Computed values

Compound & Symmetry & System & Theory & Remark & Result & lab value \\
\hline
ordered Hf$_{0.5}$Ti$_{0.5}$Si & Pmn2$_{1}$ & (1 0 0) slab, thickness t = 9.2 Å & PET-OMat-S (machine-learned potential) & - & surface formation energy 1.83 J/m² & - \\
ordered GaP$_{0.25}$As$_{0.75}$ & R3m & Si incorporated on the Ga sublattice (site 1 of 4), -0.5% (0001) biaxial strain ({111} of the parent cubic lattice), 1 out of 16 replaced & LDA & - & theoretical highest occupied to lowest unoccupied eigenvalue gap 0.000 eV & - \\
lanthanum yttriate & P3m1 & - & PBE & doubtful: it includes the strain energy of another functional's geometry & ΔE$_{f}$ -3.38 eV per atom & - \\
IrCoAl$_{2}$ & P4/mmm & - & PBEsol & - & average DOS within approximately ±0.4 eV of the Fermi level 0.319 states/eV per atom; spin polarization around the Fermi energy 10.82 %; largest atomic spin magnetic moment 0.241 Bohr magnetons & - \\
stishovite (SiO2) & P42/mnm & - & r²SCAN & - & mean atomic volume 7.8 Å³/atom & volume 7.75 Å³/atom (diffraction) \\
2H-carborundum & - & (10$\bar{1}$0) slab, 8.0 Å film with H-terminated surfaces & PBE & - & excess energy per unit surface area vs. the bulk and free H$_{2}$ molecules -0.044 J/m² & - \\
ordered LaNi$_{4}$Al$_{0.5}$Ga$_{0.5}$ & P$\bar{6}$m2 & - & PBEsol & - & elastic modulus C$_{33}$ 276.7 GPa; elastic modulus C$_{44}$ 63.84 GPa; largest normal-mode wavenumber at the simulation cell's Brillouin-zone center 366.9 cm⁻¹; LaNi$_{4}$Al–LaNi$_{4}$Ga mixing energy (P$\bar{6}$m2 endmembers as reference) 0.052 meV atom⁻¹; polycrystalline Poisson's ratio ν (Hill average) 0.310; polycrystalline longitudinal elastic wave velocity v$_{l}$ 5.243 km/s & - \\
ordered Cd$_{0.5}$Zn$_{0.5}$SnO$_{3}$ & R3 & - & r²SCAN & - & theoretical band gap E$_{g}$ 1.69 eV & - \\
lanthanum scandium oxide & R$\bar{3}$c & - & PBEsol & - & mean atomic volume 13.1 Å³/atom & LaScO3 (Pnma): volume 13.31 Å³/atom (diffraction) \\
CuNi7 & Fm-3m & - & PBEsol & - & average DOS within approximately ±0.4 eV of the Fermi level 1.452 states/eV per atom; spin polarization around the Fermi energy -55.73 %; largest atomic spin magnetic moment 0.601 Bohr magnetons & - \\
ordered Cs$_{0.5}$K$_{0.5}$Cl & P4/mmm & - & PBE+D3+SOC & - & mean atomic volume 39.4 Å³/atom & - \\
ordered In$_{2}$S$_{2.5}$Se$_{0.5}$ & C2 & - & PBE & - & a-axis length 11.68 Å; lattice parameter b 6.702 Å; lattice parameter c 7.219 Å; mass per unit volume 4.927 g/cm^3; average nearest-neighbour interatomic distance 2.599 Å; lattice parameter β (conventional cell) 123.5 ° & - \\